{"formula": "HgZn3S4", "sg": "R3m", "case": "neutral Zn-on-Hg antisite (site 1 of 2), 48-atom cell, from the pure elements", "xc": "PET-OMat-S (machine-learned potential)", "E_f [eV]": -1.62}
{"formula": "Ir3Ge", "sg": "I4/mcm", "xc": "HSE06 hybrid DFT", "remark": "doubtful: it includes the strain energy of another functional's geometry", "formation energy [eV atom⁻¹]": -0.21}
{"formula": "In3Ga3P5As", "sg": "Pm", "case": "neutral vacant P site (site 3 of 5), 24-atom supercell", "xc": "HSE06 hybrid DFT", "theoretical ε(lowest unoccupied) − ε(highest occupied) [eV]": 0.000}
{"formula": "(110)-oriented ordered CoGe0.2Si0.8 surface", "sg": "P4/m", "case": "13.6 Å thick film", "xc": "BEEF-vdW", "density of states within about 0.2 eV of the Fermi energy [states/eV per atom]": 0.446}
{"formula": "SrCdAsI", "sg": "R-3m", "xc": "PET-OMat-S+D3(BJ) (machine-learned potential)", "bulk modulus B0 [GPa]": 24}
{"formula": "rh-indium sesquioxide", "experimental value": "optical gap 3.08 eV (rhombohedral (corundum-type), from the matched diffraction card and hexagonal indexing, powder, UV-visible absorption)", "xc": "HSE06 hybrid DFT", "theoretical largest Eg near the Fermi energy [eV]": 2.782, "theoretical ε(lowest unoccupied) − ε(highest occupied) [eV]": 2.782}
{"formula": "HgP2", "sg": "P63/mmc", "case": "(11-20) surface, 8.2 Å film", "xc": "HSE06 hybrid DFT", "remark": "doubtful: this k-mesh is coarse for a metal", "vacuum work function [eV]": 4.52}
{"formula": "Ca2Mg9La", "sg": "C2/m", "xc": "SOGGA11", "density of states within about 0.4 eV of the Fermi energy [states/eV per atom]": 0.674}